{"compound": "Ni2Ge (dinickel germanide)", "space_group": "P-62m, No. 189", "method": "r²SCAN", "E_f [eV per atom]": -0.3, "observed": "Ni2Ge (Pnma): formation enthalpy = -110.1 kJ/mol"}
{"compound": "Bi2Mg2Ba", "space_group": "Pnma, No. 62", "system": "temperature: 600, bands: hse06, carriers: electrons, doping: 19", "method": "r2SCAN's bands fitted to HSE06's (with spin-orbit coupling)", "Eg of the adopted band structure in HSE06 with spin-orbit interaction [eV]": 0.46}
{"compound": "Be2Sr8GeSi5B4O28", "space_group": "P-4, No. 81", "method": "r2SCAN, of the electrons alone, at long wavelengths", "birefringence Δn": 0.006, "real part of the refractive index": 1.715}
{"compound": "Cu2MoO4", "space_group": "I41/a", "method": "r2SCAN+U", "density [g cm⁻³]": 3.80, "formation energy ΔEcp relative to the most competing phases [meV/atom]": 127}
{"compound": "NdCrB2O6", "space_group": "R-3, No. 148", "system": "temperature: 300", "method": "HSE", "remark": "without scattering by spins", "lattice thermal conductivity (LTC) along the highest-LTC direction, HSE06-BTE, 300 K [W/(m·K)]": 6.60, "average isotopically pure lattice thermal conductivity at 300 K (BTE, HSE06) [W/(m·K)]": 6.19, "phonon thermal conductivity along a at 300 K from the BTE with HSE06 force constants [W/(m·K)]": 6.60, "bb component of the lattice thermal conductivity tensor at 300 K (BTE with HSE06 force constants) [W/(m·K)]": 6.60, "κL along c at 300 K (HSE06, phonon BTE) [W/(m·K)]": 5.06}
{"compound": "CdCu2SiS4", "space_group": "I-42m, No. 121", "method": "HSE", "cell volume per atom [Å3/atom]": 19, "observed": "CdCu2SiS4 (Pmn21): volume = 19.24 Å³/atom (diffraction)"}
{"compound": "Be2Ti4C5", "space_group": "P-3m1, No. 164", "method": "r²SCAN", "E_f [eV per atom]": -0.8}
{"compound": "Y2Te3 (yttrium(III) telluride)", "space_group": "Cmcm, No. 63", "method": "optB86b-vdW", "cell volume per atom [Å3/atom]": 32}
{"compound": "V2AgKTe2O12", "space_group": "Cc, No. 9", "system": "temperature: 300", "method": "Boltzmann equation in the hybrid HSE06", "average lattice thermal conductivity at 300 K (HSE06) [W/(m·K)]": 1.2, "κL along the lowest-κ direction at 300 K (HSE06, BTE) [W/(m·K)]": 1.03, "ratio of κL along the most conductive direction to that along the least conductive at 300 K (Boltzmann transport, HSE06)": 1.26, "mean relative phonon linewidth at 300 K (HSE06) [%]": 3.9, "κC/(κP + κC) at 300 K (phonon BTE, HSE06) [%]": 58.50}
{"compound": "Os4ReZr5", "space_group": "C2/m, No. 12", "method": "r²SCAN", "cell volume per atom [Å3/atom]": 18}
{"compound": "Re2SeS3", "space_group": "Imm2", "method": "vdW-DF-cx", "E_f [eV per atom]": -0.6}
{"compound": "HgMgCa2S4", "space_group": "P-3m1, No. 164", "method": "r²SCAN", "E_f [eV per atom]": -1.6}
{"compound": "AuCuSc", "space_group": "Cmcm, No. 63", "method": "BEEF-vdW", "E_f [eV per atom]": -0.5}
{"compound": "Pb4Sn2Ta2O13", "space_group": "C2221", "method": "r²SCAN", "density [g cm⁻³]": 9.02, "formation energy ΔEcp relative to the most competing phases [meV/atom]": -21, "cohesive energy (E_coh) [eV per atom]": 5.49}
{"compound": "ZnLa2PbS5", "space_group": "I4/mcm, No. 140", "method": "HSE", "calculated minimum direct energy gap [eV]": 2.19}
{"compound": "Sr3In(BO3)3", "space_group": "R-3", "system": "carriers: electrons", "method": "HSE06 with spin-orbit coupling where it matters", "average electron effective mass [mₑ]": 0.60}
{"compound": "MoV5Si2", "space_group": "P-4m2, No. 115", "method": "r²SCAN", "density [g cm⁻³]": 6.46, "formation energy ΔEcp relative to the most competing phases [meV/atom]": 2, "cohesive energy (E_coh) [eV per atom]": 5.29, "DOS at the Fermi level [per eV per atom]": 1.12}
{"compound": "Zn4Pr2AsSe3S2", "space_group": "R3m, No. 160", "method": "GGA-PBEsol", "cell volume per atom [Å3/atom]": 23}
{"compound": "InGaTe2", "space_group": "R3m", "method": "HSE06+D3", "cell volume per atom [Å3/atom]": 31}
{"compound": "(101) HgAg2 surface", "space_group": "Immm, No. 71", "method": "r²SCAN", "surface energy per unit area [J/m2]": 0.6}
{"compound": "Hf6Se2S", "space_group": "P-3m1, No. 164", "method": "r²SCAN", "cell volume per atom [Å3/atom]": 20}
{"compound": "K2SnSi3O9·H2O", "space_group": "P212121, No. 19", "method": "r2SCAN, averaged at 300 K, over all directions", "average effective mass of holes [mₑ]": 9.78}
{"compound": "CH2O2F2·HF", "space_group": "P21, No. 4", "method": "HSE", "calculated minimum direct energy gap [eV]": 9.39}
{"compound": "ReWCaKO8", "space_group": "I-4, No. 82", "method": "r²SCAN", "E_f [eV per atom]": -2.4}
{"compound": "Sr10As6O26", "space_group": "P-3, No. 147", "system": "temperature: 300", "method": "Boltzmann equation in the hybrid HSE06", "average lattice thermal conductivity at 300 K from the Boltzmann transport equation (HSE06) [W/(m·K)]": 0.86, "κL along the lowest-κ direction at 300 K (HSE06, BTE) [W/(m·K)]": 0.81, "ratio of κL along the most conductive direction to that along the least conductive at 300 K (Boltzmann transport, HSE06)": 1.16, "HSE06-BTE average phonon linewidth normalized by frequency at 300 K [%]": 7.30, "κC/(κP + κC) at 300 K (phonon BTE, HSE06) [%]": 55.00}
{"compound": "Y5Ge6", "space_group": "Cmmm", "system": "(010) surface", "method": "r²SCAN", "WF [eV]": 2.9}
{"compound": "LiScTiB6", "space_group": "P6mm", "method": "r2SCAN with the coupling to phonons", "Sommerfeld constant γ from r2SCAN [mJ/(mol K²)]": 8.65}
{"compound": "LaPSe4", "space_group": "I41/acd, No. 142", "method": "HSE", "calculated minimum direct energy gap [eV]": 2.56, "density [g cm⁻³]": 4.65, "formation energy ΔEcp relative to the most competing phases [meV/atom]": -64}
{"compound": "ScOs2B", "space_group": "Cmcm", "method": "Meep, on r2SCAN", "extinction ratio of the wire grid at 365 nm [dB]": 48.8, "WGP transmittance at 365 nm [%]": 60}
{"compound": "Ta7Hf3C6", "space_group": "Pm, No. 6", "method": "r²SCAN", "magnetic moment [μB per atom]": 0.0}
{"compound": "Pt2SeI2", "space_group": "I41/amd, No. 141", "method": "HSE", "calculated minimum direct energy gap [eV]": 2.12, "calculated SOC-corrected band gap [eV]": 1.85}
{"compound": "ScMoB2O6", "space_group": "R-3, No. 148", "system": "temperature: 300", "method": "r2SCAN+U", "four-phonon contribution to the total scattering rate of heat-carrying phonons at 300 K (BTE, r2SCAN+U) [%]": 3.4, "thermal-conductivity-weighted median phonon mean free path Λ50 at 300 K (Boltzmann transport, r2SCAN with Hubbard U) [nm]": 58.9}